With r2SCAN+SOC, we obtain for arsenic incorporated on the selenium sublattice (site 3 of 5) in Mo₃VSe₇Te (Cm) (substitution level 1/28) a density of states within about 0.4 eV of the Fermi level of 0.415 states/eV per atom.
Calculations on bromine incorporated on the sulfur sublattice in Sc₃Te₂S₂ (P-1) (substitution level 1/10) with HSE yield a density of states within about 0.4 eV of the Fermi level of 0.290 states/eV per atom.
With r²SCAN, we obtain for O substituting for N in Sc3SnCN (P-3m1) (1 in 6) a density of states within about 0.4 eV of the Fermi level of 0.340 states/eV per atom.
Calculations on a neutral aluminum vacancy (next to 11 Al and 1 Ni) in NiAl₈ (I4/mmm) (27-atom host supercell) with HISS yield a density of states within about 0.4 eV of the Fermi level of 0.362 states/eV per atom.
With HSE, we obtain for a neutral Ge-on-Nb antisite in Nb2Mn3Ge (R-3m) (24-atom cell) a density of states within about 0.4 eV of the Fermi level of 0.566 states/eV per atom, a spin polarisation near the Fermi level of 17.85 % and a largest spin moment on one atom of 3.560 μB.
With r²SCAN, we obtain for vanadium incorporated on the copper sublattice in orthorhombic Cu₂GeSe₃ (substitution level 1/10) a density of states within about 0.4 eV of the Fermi level of 0.176 states/eV per atom, a spin polarisation near the Fermi level of 12.57 %, a net spin moment of the cell of 2.105 μB and a largest spin moment on one atom of 2.094 μB.
With r²SCAN, we obtain for Ti3Ir4In (P4/mmm) a density of states within about 0.4 eV of the Fermi level of 0.587 states/eV per atom.
Calculations on SrCr₂As₂ (I4/mmm) with BLYP (remark: not the ground state) yield a density of states within about 0.4 eV of the Fermi level of 0.783 states/eV per atom, a spin polarisation near the Fermi level of -8.51 % and a largest spin moment on one atom of 2.297 μB. Experiment gives it an ordered moment of 1.9 μB (for Cr, give or take 0.1, at 12 K, by neutron diffraction, on a polycrystal).
With GGA-PBEsol, we obtain for titanium incorporated on the silicon sublattice in NiSi₂ (Fm-3m) (substitution level 1/16) a density of states within about 0.4 eV of the Fermi level of 0.320 states/eV per atom.
With vdW-DF3-opt1, we obtain for IrB (P6₃/mmc) a density of states within about 0.4 eV of the Fermi level of 0.149 states/eV per atom.
With GGA-PBEsol, we obtain for a neutral Sn vacancy (5-fold site) in La2Ir4AlSn3 (P-4m2) (30-atom cell) a density of states within about 0.4 eV of the Fermi level of 0.713 states/eV per atom.
With MGGAC, we obtain for a neutral Te vacancy (site 3 of 6) in TiMo3Se2Te6 (P3m1) (36-atom cell) a density of states within about 0.4 eV of the Fermi level of 0.324 states/eV per atom.
With WC, we obtain for AuAgIn (I4mm) a density of states within about 0.4 eV of the Fermi level of 0.279 states/eV per atom.
Calculations on LaPdGa (P31m) with HSE12s yield a density of states within about 0.4 eV of the Fermi level of 0.525 states/eV per atom.
With HSE, we obtain for Zr3Ru3Ge2Si (P-62m) a density of states within about 0.4 eV of the Fermi level of 0.334 states/eV per atom.
With r²SCAN, we obtain for a neutral antimony interstitial in La₃Sb (Pm-3m) (32-atom host supercell) a density of states within about 0.4 eV of the Fermi level of 1.041 states/eV per atom.
With DFT-LDA, we obtain for Ti3Pd2PtGe2Si (Amm2) (remark: doubtful: the average over energy may be far from the value at the Fermi level itself, and can even change the other way) a density of states within about 0.4 eV of the Fermi level of 0.674 states/eV per atom.
With WC, we obtain for AgCuAl₆ (Fm-3m) (remark: doubtful) a density of states within about 0.4 eV of the Fermi level of 0.386 states/eV per atom.
Calculations on Ni substituting for Co (6-fold site) in YCo4Al (P-6m2) (1 in 24) with r2SCAN+rVV10 yield a density of states within about 0.4 eV of the Fermi level of 0.777 states/eV per atom, a spin polarisation near the Fermi level of -50.22 %, a net spin moment of the cell of 31.89 μB and a largest spin moment on one atom of 1.794 μB.
Calculations on titanium incorporated on the tin sublattice in IrSn₂ (Fm-3m) (substitution level 1/16) with GGA-PBEsol yield a density of states within about 0.4 eV of the Fermi level of 0.440 states/eV per atom.
With GGA-PBEsol, we obtain for MoPt₂Si₂Ge (Pmc2₁) a density of states within about 0.4 eV of the Fermi level of 0.231 states/eV per atom, a shear modulus (Hill average) of 95.91 GPa, a Young's modulus (Hill average) of 248.4 GPa, a Poisson's ratio (Hill average) of 0.295, a longitudinal speed of sound in a polycrystal of 5.382 km/s and a transverse speed of sound in a polycrystal of 2.902 km/s.
Calculations on a neutral palladium vacancy in Sc₂PdCu (Fm-3m) (32-atom host supercell) with GGA-PBEsol yield a density of states within about 0.4 eV of the Fermi level of 0.803 states/eV per atom.
Calculations on indium incorporated on the gold sublattice in A15 V₃Au (substitution level 1/8) with r2SCAN+D3(BJ)-ATM yield a density of states within about 0.4 eV of the Fermi level of 1.278 states/eV per atom.
With optB88-vdW, we obtain for lead incorporated on the tantalum sublattice in 2Ha-TaSe₂ (5.56% Pb-doped) (remark: doubtful: the cells may differ in a second way, such as a distortion that only some of them made, so their differences needn't come from the stated change) a density of states within about 0.4 eV of the Fermi level of 0.600 states/eV per atom.
With HSE, we obtain for Nb₂CN (P6₃/mmc) a density of states within about 0.4 eV of the Fermi level of 0.318 states/eV per atom.
With r²SCAN, we obtain for a neutral silicon vacancy (next to 8 Co and 2 Ni) in Co₃NiSi₂ (Pmn2₁) (24-atom host supercell) a density of states within about 0.4 eV of the Fermi level of 0.580 states/eV per atom, a spin polarisation near the Fermi level of -40.04 %, a net spin moment of the cell of 13.53 μB and a largest spin moment on one atom of 1.445 μB.
With HSE, we obtain for La₃Y₅Bi₄As₂Te₂ (Cm) a density of states within about 0.4 eV of the Fermi level of 0.278 states/eV per atom and an energy of mixing from La4Bi2AsTe and Y4Bi2AsTe in the P2/m structure of 23.18 meV/atom.
Calculations on cubic SrFeO₃ with r2SCAN+rVV10 yield a density of states within about 0.4 eV of the Fermi level of 0.180 states/eV per atom, a spin polarisation near the Fermi level of 5.56 % and a largest spin moment on one atom of 3.243 μB. When it is measured, the ordered moment is 2.7 μB (cubic perovskite, for Fe, spiral order, near-stoichiometric oxygen).
Calculations on Mg₂ZrRh (P4mm) with r²SCAN yield a density of states within about 0.4 eV of the Fermi level of 0.636 states/eV per atom.
With mBEEF, we obtain for titanium incorporated on the vanadium sublattice (site 3 of 3) in Ta₄V₃Rh (P4/mmm) (substitution level 1/12) a density of states within about 0.4 eV of the Fermi level of 1.111 states/eV per atom.
With HSE06+D3(BJ), we obtain for NbMo₃S₈ (Cm) a density of states within about 0.4 eV of the Fermi level of 0.205 states/eV per atom.
Calculations on tantalum incorporated on the titanium sublattice (site 2 of 2) in ordered Zr₀.₄Ti₀.₆C (Immm) (substitution level 1/15) with r2SCAN+SOC yield a density of states within about 0.4 eV of the Fermi level of 0.151 states/eV per atom.